DFT results

Formula, Symmetry, System, Functional, Remark, Result, measured
cubic CoNi3In4, "Im-3m, cubic", -, hybrid DFT (HSE06), -, softest optical mode frequency at q = 0 (negative if unstable) 75.00 cm⁻¹, -
B5PAs2Sb2, Imm2, -, DFT-PBEsol, -, volume per atom 14.7 Å^3/atom, -
triclinic Be2Al2Si2P5N, "P1, triclinic", -, DFT-PBEsol, doubtful, zero-frequency electronic refractive index (directional average) 3.162, -
wurtzite ZnO, P63mc, -3% biaxial strain in the (10-10) plane, DFT-PBEsol, -, calculated smallest valence-to-conduction band gap at the same k-point 0.694 eV, "unstrained ZnO (P63mc): band gap 3.37 eV (powder, 10 K, photoluminescence)"
hexagonal BaAg2Ga3, "P6/mmm, hexagonal", with the lattice vectors of BaAg2Sn3, DFT-PBEsol, -, electronic density of states near the Fermi level (within about 0.2 eV) 0.516 states/eV per atom; Drude plasma energy ħω_p averaged over directions 5.686 eV; intraband plasma energy for polarisation parallel to the basal plane 5.388 eV; c-axis unscreened plasma energy 6.240 eV; ρ0λ averaged over transport directions 12.52 10⁻¹⁶ Ω m²; basal-plane ρλ 13.63 10⁻¹⁶ Ω m², -
beta-PbO2, P42/mnm, +1.5% biaxial strain in the (110) plane, DFT (LDA), -, "total energy per atom referenced to zero strain 7.080 meV per atom; average in-plane normal stress (+ tensile, − compressive) 5.574 GPa", -
cubic La3GaO, "Pm-3m, cubic", with the lattice vectors of La3AlO, hybrid DFT (HSE06), -, calculated bandgap energy 0.00 eV, -
cubic BaSrGe, "F-43m, cubic", -, DFT (LDA), without LO-TO splitting, top zone-centre optical mode 110 cm⁻¹, -
orthorhombic BaSrCu4, "Immm, orthorhombic", -, hybrid DFT (HSE06), -, electronic density of states near the Fermi level (within about 0.2 eV) 0.330 states/eV per atom, -
tetragonal ZnLa2, "P4/mmm, tetragonal", -, DFT-PBEsol, -, elastic tensor component C33 48.50 GPa; elastic tensor component C44 34.65 GPa; Drude plasma energy ħω_p averaged over directions 3.784 eV; intraband plasma energy for polarisation parallel to the basal plane 4.035 eV; c-axis unscreened plasma energy 3.225 eV; ρ0λ averaged over transport directions 13.70 10⁻¹⁶ Ω m², -
trigonal KLiPdF6, "P312, trigonal", -, DFT (r2SCAN), -, softest optical mode frequency at q = 0 (negative if unstable) 89.54 cm⁻¹; average ε∞ 2.244; zero-frequency electronic refractive index (directional average) 1.498; Δn (ne − no) -0.072, -
monoclinic Hf2TiSSe5, "Cm, monoclinic", at 6 GPa, r2SCAN+D3(BJ), -, electronic density of states near the Fermi level (within about 0.2 eV) 0.110 states/eV per atom, -
InGaO3, Cmc21, -, rVV10, -, softest optical mode frequency at q = 0 (negative if unstable) 69.30 cm⁻¹, -
tetragonal TaNb3CN3, "P4mm, tetragonal", -, hybrid DFT (HSE06), -, formation energy from the elements -0.95 eV per atom, -
tetragonal MgBeGe2P4, "I-4, tetragonal", (110) plane strained biaxially by -1%, hybrid DFT (HSE06), -, softest optical mode frequency at q = 0 (negative if unstable) 122.6 cm⁻¹, -
cubic ScCo4Zn, "F-43m, cubic", +1.5% uniaxial deformation along [111], PET-OMat-S (machine-learned potential), without LO-TO splitting, top zone-centre optical mode 340 cm⁻¹, -